* rhombohedral In2Li3 (space group R-3m): PBEsol lattice parameter a 4.696 Å, c-axis length 14.47 Å, ρ_calc 4.515 g/cm^3, mean distance to the closest neighbouring atom 2.818 Å; vs lab value: a = 4.74, c = 14.7 Å (single crystal, single-crystal X-ray diffraction)
* rhombohedral BrO3Rb (space group R3m): HSE06 calculated band gap 5.1 eV
* cubic Laves phase W2Zr: EAM (force field) (remark: without LO-TO splitting) ω_max(Γ) 260 cm^-1
* rock salt MgSe (space group Fm-3m): r2SCAN volume 20 Å^3/atom
* tetragonal Al2CuRh (space group P4/mmm): SCAN electronic DOS in a window of about ±0.2 eV centered on the Fermi energy 0.272 states/eV per atom, ⟨vF⟩ 7.798 10⁵ m/s
* L12 TiPd3 (space group Pm-3m), +1.6% uniaxial strain along [001], other dimensions held: PBEsol electron-phonon resistivity at 300 K 13 μΩ cm
* tetragonal Mo3W (space group P4/mmm): PBEsol ⟨vF⟩ 4.882 10⁵ m/s, directionally averaged bare plasma frequency 7.957 eV, basal-plane Drude plasma energy ħω_p 8.062 eV, ωp ∥ c 7.744 eV, ρ0λ averaged over transport directions 6.724 10⁻¹⁶ Ω m², basal-plane ρλ 6.578 10⁻¹⁶ Ω m²
* cubic AgCNi3 (space group Pm-3m): r2SCAN magnetic moment per atom 0.2 μB/atom
* rock salt AgCl (space group Fm-3m): PBEsol K0 57 GPa; vs lab value: bulk modulus 44.1 GPa
* rock salt CTa (space group Fm-3m): r2SCAN (remark: without LO-TO splitting) ω_max(Γ) 541 cm^-1
* trigonal CNNbV (space group P3m1): PBE ΔHf -0.7 eV per atom
* tetragonal MgO2Zn (space group P-4m2), biaxial ε∥ = +2%, (100) plane: PBEsol K0 120 GPa
* tetragonal BrILi2 (space group P4/mmm): PBEsol K0 25 GPa
* delafossite ScCuO2 (space group R-3m), +2% biaxial strain in the (10-10) plane: PBEsol (remark: doubtful) direction-averaged hole mass mh (harmonic mean) 0.920 mₑ
* AlB2-type B2Ta (space group P6/mmm): PET-MAD-S 1.6 (machine-learned potential) volume 9 Å^3/atom; vs lab value: volume 8.93 Å³/atom (diffraction)
* tetragonal C2HfZr (space group P4/mmm): r2SCAN electron-phonon resistivity at 300 K 16 μΩ cm